Simulation summary

- LaCu3Pt2 (P6/mmm): GGA-PBEsol volume 16.4 Å³/atom
- wurtzite BP: PET-OMAD-S (machine-learned potential) volume 11.6 Å³/atom; vs lab value: BP (F-43m): volume = 11.77 Å³/atom (diffraction)
- PbAl$_2$HfO$_6$ (R32): HSE06@PBE calculated band gap 3.69 eV
- PtSnNb$_2$Se$_8$ (P3m1), with the lattice vectors of PtSnV$_2$Se$_8$: GGA-PBE density of states within about 0.4 eV of the Fermi level 0.388 states/eV per atom
- InGa$_3$Al$_2$N$_6$ (P$\bar{4}$m2), -2.25% (110) biaxial strain: PET-OMat-S (machine-learned potential) volume 11.7 Å³/atom
- ordered GaP$_{0.125}$As$_{0.875}$ (Cm), +3.6% [001]/[010] shear strain: GGA-PBE calculated smallest direct gap 0.204 eV
- VO$_2$, ultrathin sheet: GGA-PBE (remark: without LO-TO splitting) highest zone-center phonon frequency 719 cm-1
- Ba$_2$MgGe$_2$O$_7$ (P$\bar{4}$2$_1$m): PET-MAD-S 1.6 (machine-learned potential) volume 16.3 Å³/atom
- Eu2AgCuAs2 (P-6m2, #187): MACE-MPA-0 (machine-learned potential) shear modulus (Hill average) 28.90 GPa, Young's modulus (Hill average) 73.90 GPa, elastic constant C11 115.2 GPa, elastic constant C12 49.63 GPa, elastic constant C13 33.51 GPa, elastic constant C33 64.47 GPa
- CuInP$_2$Se$_6$, ultrathin sheet, uniaxial Δa/a$_0$ = -2%, with a the shortest lattice vector: GGA-PBEsol (remark: doubtful: the cell may not be fully relaxed) mean electron effective mass 0.17 m_e
- GaAlO$_3$ (R$\bar{3}$), +1.5% (0001) biaxial strain: HSE06@PBE calculated band gap 5.14 eV; vs lab value: GaAlO3 (alloy, R-3c): band gap = 6.45 eV (film, XPS energy-loss onset)
- WVO$_4$ (P2$_1$/c): GGA-PBE lattice constant a 5.569 Å, lattice constant b 4.734 Å, lattice constant c 5.608 Å, density 7.509 g/cm³, mean distance to the nearest neighbour 1.969 Å, β of the conventional cell 116.6 °
- MgS2 (R-3m), +1.5% shear strain between [0001] and [1-100]: GGA-PBEsol (remark: doubtful) static dielectric constant 9.1
- chalcopyrite MgSnAs$_2$: PET-OMat-S (machine-learned potential) (remark: without LO-TO splitting) highest zone-center phonon frequency 273 cm-1
- Pb$_2$ZrTiO$_6$ (Amm2): PBE+U calculated smallest direct gap 2.893 eV
- C (Fmmm), +3% shear strain between [010] and [001]: GFN1-xTB (tight binding) lowest optical phonon at the zone centre (negative if imaginary) 764.8 cm⁻¹